Simulation summary

With r²SCAN, we obtain for LiZrIrSi [F-43m] a bulk modulus B0 of 168 GPa.
Calculations on B19 IrW [Pmma] with GGA-PBEsol yield a density of states within about 0.2 eV of the Fermi energy of 0.611 states/eV per atom and an average electron speed at the Fermi level of 5.543 10⁵ m/s.
With HSEsol, we obtain for MnFeB₈ (manganese iron boride) [P2/m] a density of states within about 0.2 eV of the Fermi energy of 0.093 states/eV per atom, a DOS spin polarization near EF of -36.50 % and a largest single-site spin moment (m_max) of 0.818 μ_B.
Calculations on intermetallic CoPt₂Ni₈ [C2/m] (-0.5% biaxial strain parallel to (010)) with HSE yield a calculated electronic band gap of 0.0 eV.
Calculations on Cd2ZnS2Se [P3m1] (at 6 GPa) with WC yield a me* of 0.10 m₀.
With PBEsol+DMFT, we obtain for RbTiBr₃ (rubidium titanium bromide) [P6₃/mmc] (-1.6% biaxial strain parallel to (112̄0)) a calculated electronic band gap of 0.0 eV.
Calculations on intermetallic NbCu₇ [Fm3̄m] (+1.6% biaxial strain parallel to (001)) with GGA-PBEsol yield a ⟨dNN⟩ of 2.595 Å, a minimum first-shell coordination distance d_min of Cu of 2.595 Å and a longest Cu–neighbour distance in the first coordination sphere of 2.641 Å.
Calculations on MnHg₃Se₄ (manganese mercury selenide) [P4̄3m] (-0.5% biaxial strain parallel to (111)) with GGA-PBEsol yield a calculated electronic band gap of 0.0 eV.
With HSE, we obtain for coesite (silicon(IV) oxide) a V/N of 12 Å³/atom. Measurements on it find a volume of 11.45 Å³/atom (diffraction).
With GGA-PBEsol, we obtain for intermetallic LaRu₂Ga [Cmcm] (at the lattice parameters of LaRu₂Si) a density of states within about 0.2 eV of the Fermi energy of 0.725 states/eV per atom.
With PET-OMat-S (machine-learned potential), we obtain for Mo7Ni [Im-3m] a polycrystalline shear modulus in the Voigt-Reuss-Hill approximation of 93.33 GPa, a Hill-averaged Young's modulus of 247.3 GPa, an elastic stiffness constant C11 of 335.0 GPa, an elastic stiffness constant C12 of 185.8 GPa, an elastic stiffness constant C44 of 108.4 GPa and a Poisson's ratio from the Hill-averaged bulk and shear moduli of 0.325.
Calculations on AgP₂S₆V [P2/c] with BEEF-vdW yield a magnetic moment per atom of 0.2 μ_B/atom.
Calculations on COSe [R3m] with GW (G0W0@HSE06) yield a calculated electronic band gap of 7.9 eV.
Calculations on ordered Sn₀.₅Si₀.₅Pb₇ [R3m] with PET-MAD-S 1.6 (machine-learned potential) yield a V/N of 40 Å³/atom.
Calculations on NbPdSi [Pnma] (+2% biaxial strain in the (001) plane) with r2SCAN+SOC yield a density of states within about 0.4 eV of the Fermi energy of 0.523 states/eV per atom.
With TASK, we obtain for S₂Se₈Sn₃Ta₂ [P3m1] a density of states within about 0.4 eV of the Fermi energy of 0.265 states/eV per atom.
Calculations on intermetallic W₂Ru₅Pt [Amm2] with HSE12 yield a V/N of 14 Å³/atom.
Calculations on AsIn₃Sb₂ [P3̄m1] (under uniaxial strain of -0.8% in the [0001] direction) with BLYP yield a calculated electronic band gap of 0.0 eV.
With rev-vdW-DF2, we obtain for MoS₂Te₂Ti [P6̄m2] a bulk modulus B0 of 46 GPa.
With r²SCAN, we obtain for Bi₄GeSe₃ [P2/c] a formation energy from the elements of -0.1 eV/atom.
Calculations on ZrMoSi (zirconium molybdenum silicide) [I4/mmm] with HSE yield a calculated electronic band gap of 0.0 eV.
With GGA-PBEsol, we obtain for HfZrTa4Mo2C6 [Pm] (+0.75% biaxial strain in the (010) plane) a density of states within about 0.4 eV of the Fermi energy of 0.327 states/eV per atom, a total energy per atom referenced to zero strain of 2.326 meV/atom and an avg. in-plane stress (+ = tension) of 4.128 GPa.
With MACE-MPA-0 (machine-learned potential), we obtain for Bi12HfO20 [I23] (remark: without LO-TO splitting) an ω_max(Γ) of 667 cm^-1.
With r²SCAN, we obtain for Al3GaO4 [C2] (-1% biaxial strain in the (001) plane) a V/N of 13 Å³/atom.